DFT results

YSc2InN4 (I4/mmm) was studied in r2SCAN+D3(BJ), where its theoretical smallest valence-to-conduction band gap at the same k-point equals 1.056 eV.
Within DFT-PBEsol, tetragonal KScSn2O6 (P4/mmm) (pressurized to 12 GPa) is found to have a theoretical smallest valence-to-conduction band gap at the same k-point of 2.700 eV.
monoclinic Ga3AlP2As2 (Cm) (-0.75% uniaxial strain parallel to [001]) was studied in DFT-PBE, where its theoretical smallest valence-to-conduction band gap at the same k-point equals 1.081 eV.
Within HSEsol, rhombohedral InAlO3 (R-3c) (fixed YAlO3 cell) is found to have a theoretical smallest valence-to-conduction band gap at the same k-point of 3.405 eV.
Within HSE06@PBE, 2H-carborundum (P63mc) ([1-100], [0001] shear strain component = +0.75%) is found to have a theoretical smallest valence-to-conduction band gap at the same k-point of 5.071 eV. Measurements on unstrained SiC (cubic, F-43m) find a smallest direct gap of 6.0 eV (300 K).
monoclinic In2Ga3Sc3N8 (Pm) was studied in DFT-PBEsol, where its theoretical smallest valence-to-conduction band gap at the same k-point equals 1.325 eV.
Within PBE+D3(BJ), PdBr2 (C2/c) is found to have a theoretical smallest valence-to-conduction band gap at the same k-point of 0.964 eV.
Within HSE06@PBE, a sheet of SnPtS4 is found to have a theoretical smallest valence-to-conduction band gap at the same k-point of 2.629 eV.
tetragonal NaLi2F3 (I4/mmm) (-1% uniaxial strain parallel to [001]) was studied in HSE06@PBE, where its theoretical smallest valence-to-conduction band gap at the same k-point equals 9.515 eV.
Within HSE06@PBE, trigonal InGa3N4 (P3m1) (-0.8% uniaxial strain parallel to [0001]) is found to have a theoretical smallest valence-to-conduction band gap at the same k-point of 1.499 eV. In experiments on InGa3N4 (alloy, P63mc), the band gap is 2.55 eV (film, 105 nm, 295 K, optical transmission).
Pb3MgSnS5 (I4mm) (on the lattice of Pb3CdSnS5) was studied in HSEsol, where its theoretical smallest valence-to-conduction band gap at the same k-point equals 0.749 eV.
trigonal Cu2InGaO4 (P-3m1) was studied in PBEsol+U+D3, where its theoretical smallest valence-to-conduction band gap at the same k-point equals 1.301 eV.
Within DFT (LDA), cubic caesium fluoride (Fm-3m) (fixed TlF cell) is found to have a theoretical smallest valence-to-conduction band gap at the same k-point of 4.761 eV.
A sheet of Sn3Se5S (-1% in-plane biaxial strain) was studied in DFT-PBE, where its theoretical smallest valence-to-conduction band gap at the same k-point equals 1.205 eV.
rhombohedral BiAlO3 (R3m) (ε_biax = +3% in the (0001) plane) was studied in PBE+D3(BJ), where its theoretical smallest valence-to-conduction band gap at the same k-point equals 3.041 eV.
Within PBE+U, rhombohedral Zn2TiGeO6 (R3) is found to have a theoretical smallest valence-to-conduction band gap at the same k-point of 3.080 eV.
Within PBE+D3(BJ), HfPtS2Se2 (P-3m1) (remark: doubtful: the gap is so narrow that the bands may be crossed or inverted) is found to have a theoretical smallest valence-to-conduction band gap at the same k-point of 1.010 eV.
Within HSE06@PBE, tetragonal Sr3HfSn2O9 (P4/mmm) is found to have a theoretical smallest valence-to-conduction band gap at the same k-point of 4.042 eV.
GaAlN2 (P3m1) (-2.4% biaxial strain in the (10-10) plane) was studied in GW (G0W0@PBE), where its theoretical smallest valence-to-conduction band gap at the same k-point equals 4.107 eV.
monoclinic hafnium germanate (P2/c) (fixed HfTiO4 cell) was studied in DFT-PBEsol, where its theoretical smallest valence-to-conduction band gap at the same k-point equals 3.300 eV.
orthorhombic boron nitride (Fmm2) (ε_biax = +1.2% in the (010) plane) was studied in HSE06@PBE, where its theoretical smallest valence-to-conduction band gap at the same k-point equals 5.853 eV. In the lab, BN (hexagonal layered, P63/mmc) shows a smallest direct gap of 6.36 eV (film, 300 K, photocurrent excitation spectroscopy).
trigonal Ga2AlN3 (P3m1) (pressurized to 4 GPa) was studied in RPBE, where its theoretical smallest valence-to-conduction band gap at the same k-point equals 2.656 eV. When Ga2AlN3 (alloy, P63mc) is measured, the band gap is 4.09 eV (film, photoluminescence peak).
tetragonal zirconium(IV) selenide (P42/nmc) was studied in DFT-PBEsol, where its theoretical smallest valence-to-conduction band gap at the same k-point equals 0.454 eV. Experiment gives ZrSe2 (P-3m1) a smallest direct gap of 1.61 eV.
Within DFT-HSE06, monoclinic AsSbSeTe2 (Cm) is found to have a theoretical smallest valence-to-conduction band gap at the same k-point of 0.220 eV.
tetragonal PbHfO2S (P4/mmm) (pressurized to 3 GPa) was studied in SCAN, where its theoretical smallest valence-to-conduction band gap at the same k-point equals 1.540 eV.
Within DFT-HSE06, tetragonal CdBrI (P-4m2) is found to have a theoretical smallest valence-to-conduction band gap at the same k-point of 2.925 eV.
Within vdW-DF-cx, ScAsSe2Te (R3m) is found to have a theoretical smallest valence-to-conduction band gap at the same k-point of 0.797 eV.
Within DFT-PBE, Cd2SiGeO6 (R3) is found to have a theoretical smallest valence-to-conduction band gap at the same k-point of 1.906 eV.
orthorhombic magnesium silicon arsenide (Pna21) was studied in HSE06@PBE, where its theoretical smallest valence-to-conduction band gap at the same k-point equals 2.225 eV. Experiment gives MgSiAs2 (I-42d) a band gap of 1.83 eV.
γ-lithium orthoarsenate (ε_biax = -1.5% in the (001) plane) was studied in DFT-PBE, where its theoretical smallest valence-to-conduction band gap at the same k-point equals 4.199 eV.
Within PBE+D3(BJ), Li4SrTe2Br2 (P4/mmm) (on the lattice of Li4SrSe2Br2) is found to have a theoretical smallest valence-to-conduction band gap at the same k-point of 2.463 eV.
ScInN2 (R-3m) (+2% biaxial strain in the (11-20) plane) was studied in DFT-PBE, where its theoretical smallest valence-to-conduction band gap at the same k-point equals 2.232 eV.